Computed values

When unstrained Li2CO3 (C2/c) is measured, the volume is 9.74 Å³/atom (diffraction). Calculations on zabuyelite (Li2CO3) (C2/c) (-2.25% biaxial strain in the (100) plane) with PBE+D4 yield a volume of 10 Å³/atom.

Calculations on B32 lithium aluminide with LDA yield a volume of 15 Å³/atom.

Calculations on RuNbCN (P-6m2) with LDA yield a volume of 12 Å³/atom.

Calculations on GeSi5 (#12) with Tersoff (force field) yield a volume of 20 Å³/atom.

In experiments on MgTe2 (Pa-3), the volume is 28.89 Å³/atom (diffraction). Calculations on pyrite-type magnesium ditelluride with r2SCAN yield a volume of 30 Å³/atom.

Experiment gives unstrained NiPtF6 (R-3) a volume of 12.00 Å³/atom (diffraction). Calculations on NiPtF6 (#148) (under biaxial strain of +0.75% in the (0001) plane) with PET-OMat-S (machine-learned potential) yield a volume of 13 Å³/atom.

Calculations on ordered Sn0.5Ge0.25Si0.25O2 (#82) with PBE yield a volume of 10 Å³/atom.

With PBE+D3(BJ), we obtain for BiVO2Se2 (#187) a volume of 17 Å³/atom.

With LAK, we obtain for Co2FeSi (#225) a volume of 11 Å³/atom.

Calculations on ordered Hf0.5Ti0.5O2 (#14) (+2% uniaxial strain parallel to [100]) with r2SCAN yield a volume of 12 Å³/atom.

Calculations on ordered Zr0.5Ti0.5O2 (#119) (under biaxial strain of -3% in the (001) plane) with PBE yield a volume of 13 Å³/atom.

With r2SCAN, we obtain for ordered Sn0.5Si0.5O2 (#150) a volume of 19 Å³/atom.

With PET-OMAD-S (machine-learned potential), we obtain for MgAgCdSn (#216) a volume of 21 Å³/atom.

When La2NiO4 (I4/mmm) is measured, the volume is 13.52 Å³/atom (diffraction). With PBEsol, we obtain for La2NiO4 (#139) a volume of 14 Å³/atom.

Experimentally, unstrained Pt3Fe (Pm-3m) has a volume of 14.42 Å³/atom (diffraction). With MEAM (force field), we obtain for Pt3Fe (P4/mmm) (+1.6% uniaxial strain along [100]) a volume of 14 Å³/atom.

Calculations on ordered Ta0.5Nb0.5P (#44) with PBE yield a volume of 16 Å³/atom.

When HfGeO4 (I41/a) is measured, the volume is 10.34 Å³/atom (diffraction). With SevenNet-0+D3(BJ) (machine-learned potential), we obtain for scheelite-type hafnium germanate a volume of 10 Å³/atom.

With PBEsol, we obtain for ordered In0.5Al0.5P0.5As0.5 (#156) a volume of 24 Å³/atom.

With PBEsol, we obtain for Mn2NiAgSb2 (#160) a volume of 19 Å³/atom.

Calculations on Sc6MgCdC2 (Fm-3m) (+1.5% biaxial strain in the (001) plane) with PBEsol yield a volume of 19 Å³/atom.

With PBEsol, we obtain for Ru7Rh (#38) a volume of 13 Å³/atom.

Calculations on PbAl2TiO6 (#121) with RPBE yield a volume of 11 Å³/atom.

Calculations on WVS4 (P-6m2) (-1% biaxial strain in the (0001) plane) with PBE+D3(BJ) yield a volume of 17 Å³/atom.

Experiment gives ZnTe (F-43m) a volume of 28.22 Å³/atom (diffraction). With PBEsol, we obtain for zinc telluride (ZnTe) a volume of 28 Å³/atom.